Calculated properties

SevenNet-l3i5 (machine-learned potential) run on InSc4SeS2 [P2/m] finished: lowest zone-center optical phonon frequency (negative if imaginary) = 72.94 cm^-1
vdW-DF-cx run on Ag4TiMg [Cmmm], uniaxially strained by +0.75% along [100] finished: mean density of states in a window of roughly ±0.2 eV centred on EF = 0.496 states/eV per atom
r²SCAN run on VAg2BaTeS2Se [P1] finished: mean density of states in a window of roughly ±0.2 eV centred on EF = 0.377 states/eV per atom, spin polarization near the Fermi level = 100 %, maximum atom-resolved spin moment = 1.174 μB
r²SCAN run on GaIr2B [Cmcm] finished: mean density of states in a window of roughly ±0.2 eV centred on EF = 0.266 states/eV per atom
GGA-PBEsol run on TaCr2MnO8 [Cm] finished: magnetization M = 0.67 μB/atom
BLYP run on Sc6CrIr5 [Immm], at 6 GPa finished: mean density of states in a window of roughly ±0.4 eV centred on EF = 0.536 states/eV per atom, spin polarization near the Fermi level = -29.39 %, maximum atom-resolved spin moment = 2.906 μB
mBJ run on Tl3SeO3F3 [R3m] finished: effective mass of electrons = 0.60 m_e
HSE run on CuLaCa2Se4 [Cmmm] finished: cell volume per atom = 25.5 Å³/atom
GGA-PBEsol run on Pt3Au3NiSn [Amm2] finished: E_form = -0.09 eV/atom
GGA-PBEsol run on Nb11Ti [Cmmm] finished: cell volume per atom = 17.4 Å³/atom
OFR2 run on TaNi7 [Fm-3m] finished: mean density of states in a window of roughly ±0.2 eV centred on EF = 1.102 states/eV per atom, spin polarization near the Fermi level = -48.17 %, maximum atom-resolved spin moment = 0.770 μB
GGA-PBEsol run on NiPtIr2 [P4/mmm] finished: cell volume per atom = 13.4 Å³/atom
GGA-PBEsol run on Mo3Ti [R-3m], under biaxial strain of +3% in the (11-20) plane finished: cell volume per atom = 15.7 Å³/atom
HSE run on Mn2FePtNi4Pd4 [P1] finished: E_form = -0.44 eV/atom
BEEF-vdW run on IrOs3Ta12 [I4/mmm] finished: mean density of states in a window of roughly ±0.4 eV centred on EF = 0.568 states/eV per atom
rev-vdW-DF2 run on PbSiO3 [Pmmn] (remark: doubtful) finished: harmonic average of the effective mass of holes over crystal directions = 1.698 m_e
GGA-PBEsol run on In8Ge3 [C2/m], +3.6% biaxial strain in the (001) plane finished: distance from indium to the furthest atom in its first coordination sphere = 3.637 Å
DD-RSH-CAM run on C5H6N2O5 [P-1], P = 3 GPa (remark: doubtful: the k-points may have missed a band edge, or a crossing of bands) finished: calculated VBM–CBM gap = 4.79 eV
r²SCAN run on La2RhPt3Ge4 [P-4m2] (remark: doubtful) finished: mean density of states in a window of roughly ±0.2 eV centred on EF = 0.551 states/eV per atom
GGA-PBEsol run on β-bismuth orthoniobate, under biaxial strain of -1% in the (010) plane finished: calculated VBM–CBM gap = 2.46 eV [measured: unstrained BiNbO4 (P-1): band gap 3.36 eV (powder, diffuse reflectance)]
LAK run on AlB2-type chromium diboride, uniaxial [0001] strain of +1%, laterally clamped finished: mean density of states in a window of roughly ±0.4 eV centred on EF = 0.439 states/eV per atom, maximum atom-resolved spin moment = 2.270 μB [measured: unstrained CrB2 (hexagonal C32 (AlB2-type), P6/mmm): ordered moment 0.5 μB (single crystal, for Cr, neutron scattering)]
DD-r2SCANH run on C6H28N6S6Pb2 [P-1] finished: calculated lowest direct bandgap = 3.849 eV
SevenNet-l3i5 (machine-learned potential) run on NiPt2Cu3 [Pmmm] finished: cell volume per atom = 13.0 Å³/atom
PET-OMAD-S (machine-learned potential) run on PbIr2B2 [I4/mmm] (remark: without LO-TO splitting) finished: highest-frequency Γ mode without LO–TO splitting = 671 cm^-1
PBEsol+D3 run on Ga2SeS [R3m] finished: calculated VBM–CBM gap = 1.13 eV
MACE-MPA-0 (machine-learned potential) run on Bi2SnBa2 [Immm] finished: E_form = -0.72 eV/atom
GFN1-xTB (tight binding) run on Si4Ge3Sn [Pmm2], under biaxial strain of +3% in the (010) plane (remark: doubtful: the gap is so narrow that the bands may be crossed or inverted) finished: calculated lowest direct bandgap = 0.077 eV
HSE run on Sn4CdPbS6 [P2/m], P = 4 GPa finished: calculated VBM–CBM gap = 0.00 eV
r²SCAN run on Ti2NbZr3Ge4 [Amm2], under biaxial strain of +0.8% in the (100) plane finished: lattice parameter a = 3.702 Å, cell length b = 9.910 Å, lattice constant c = 9.842 Å, crystal density = 6.923 g cm⁻³, mean distance to the closest neighbouring atom = 2.659 Å, shortest Nb–X distance (X in the first shell) = 2.654 Å
PET-OMat-S (machine-learned potential) run on VNb5Sn2 [P-4m2] finished: cell volume per atom = 18.4 Å³/atom
HSE run on OsTa4 [I4/m] finished: mean density of states in a window of roughly ±0.2 eV centred on EF = 0.462 states/eV per atom, polycrystalline shear modulus in the Voigt-Reuss-Hill approximation = 100.1 GPa, E_Hill = 264.5 GPa, elastic tensor component C11 = 351.9 GPa, elastic tensor component C12 = 175.4 GPa, elastic tensor component C13 = 194.5 GPa
GGA-PBEsol run on AgPd2Cd [Fm-3m] finished: E_form = -0.26 eV/atom